Task: estimate the GFN1-xTB (tight binding) result for orthorhombic C1 Ge1 Si2 [Pmc21] (remark: doubtful: the gap is so narrow that the bands may be crossed or inverted).
Answer: computed smallest direct gap 0.201 eV

Q: What does DFT (LDA) give for tetragonal Cr1 Pt2 Zn1 [P4/mmm]?
A: The density of states within about 0.4 eV of the Fermi level is 0.723 states/eV per atom and the largest spin moment on one atom is 2.284 μB.

Task: estimate the TM result for monoclinic P4 V1 [C2/c] (biaxial ε∥ = +1.5%, (100) plane).
Answer: density of states within about 0.2 eV of the Fermi level 0.495 states/eV per atom

Task: estimate the HISS result for orthorhombic Br1 Cl1 F1 H3 Pb1 [Pnma] (at the lattice parameters of SnH3BrClF).
Answer: computed smallest direct gap 4.753 eV and hole mass (harmonic mean over directions) 2.381 m_e

Q: What does HSEsol give for tetragonal Co1 Fe3 Ni6 Pd2 [P4mm] (biaxial ε∥ = +0.5%, (110) plane)?
A: The computed band gap is 0.0 eV.

Task: estimate the DFT-r2SCAN result for trigonal P3 Sc2 Ti1 [P-3m1].
Answer: formation energy -1.5 eV/atom

Task: estimate the HSE12s result for UCuP2 [I4/mmm].
Answer: computed band gap 0.0 eV

Task: estimate the r2SCAN+rVV10 result for monoclinic Se2 Te1 Ti1 [Pm] (+3.6% [100] uniaxial strain) (remark: doubtful: the average over energy may be far from the value at the Fermi level itself, and can even change the other way).
Answer: density of states within about 0.2 eV of the Fermi level 0.189 states/eV per atom

Q: What does DFT-HSE06 give for monoclinic Se2 Sr1 [C2/c] (at the lattice parameters of CaSe2)?
A: The computed band gap is 1.2 eV.

Q: What does MACE-MPA-0 (machine-learned potential) give for trigonal Cr1 Ta5 [P-3m1]?
A: The formation energy is 0.1 eV/atom.

Q: What does DFT-r2SCAN give for hexagonal Si2 Zr1 [P6422]?
A: The formation energy is -0.5 eV/atom.
Measurements on Si2 Zr1 (Cmcm) find a formation enthalpy of -0.559 eV/atom.

Task: estimate the r2SCAN+D3(BJ) result for triclinic Al3 Ge1 Sc2 Si1 [P1].
Answer: density of states within about 0.4 eV of the Fermi level 0.283 states/eV per atom

Task: estimate the PET-OMat-S (machine-learned potential) result for Ga2BP2As [I-4m2].
Answer: shear modulus (Hill average) 54.40 GPa, Young's modulus (Hill average) 135.8 GPa, elastic constant C11 168.7 GPa, elastic constant C12 36.06 GPa, elastic constant C13 60.46 GPa and elastic constant C33 156.5 GPa

Q: What does MS2 give for orthorhombic Co1 Si1 Ti1 [Pnma] (8 GPa)?
A: The density of states within about 0.4 eV of the Fermi level is 0.687 states/eV per atom.

Q: What does DFT-PBEsol give for B-Ta2O5 (biaxial ε∥ = +1%, (001) plane)?
A: The computed smallest direct gap is 3.261 eV.
Measurements on unstrained Ta2O5 (Amm2) find a band gap of 4.0 eV (powder, diffuse reflectance).

Q: What does DFT-HSE06 give for ZnSbAs [P3m1] (-1.5% biaxial strain in the (0001) plane)?
A: The density of states within about 0.2 eV of the Fermi level is 0.301 states/eV per atom and the mean Fermi velocity is 10.30 10⁵ m/s.

Q: What does DFT-HSE06 give for tetragonal Cs1 O4 Rb2 Tc1 [I-42m] (remark: doubtful: the cells may be in different spin or electronic states, so their differences needn't come from the stated change)?
A: The computed smallest direct gap is 2.365 eV.

Q: What does r2SCAN+D3(BJ)-ATM give for C6H14N4O4Se2 [P-1]?
A: The computed smallest direct gap is 2.395 eV.

Q: What does rVV10 give for C4H3OsO4P [Cc]?
A: The mean electron effective mass is 3.56 m_e.

Task: estimate the PET-OMAD-S (machine-learned potential) result for trigonal Se1 Sn3 Te2 [P-3m1] (ε = +1% along [0001], all other strain components zero) (remark: without LO-TO splitting).
Answer: highest zone-center phonon frequency 134 cm-1

Q: What does DFT-PBEsol give for Au2Sn2Te3 [Cmce]?
A: The formation energy is -0.1 eV/atom.

Q: What does DFT-PBEsol give for monoclinic I1 Sb1 Se2 Zn1 [C2/m]?
A: The hole mass (harmonic mean over directions) is 0.431 m_e.

Q: What does LAK give for orthorhombic ordered Cs2CaCl2I0.5Br1.5 [Amm2] (ε = +1% along [010], all other strain components zero)?
A: The computed smallest direct gap is 4.757 eV.

Task: estimate the vdW-DF-C09 result for rhombohedral Cd5 Hg2 Te7 [R3m] (biaxial ε∥ = -1.5%, (0001) plane).
Answer: computed band gap 0.2 eV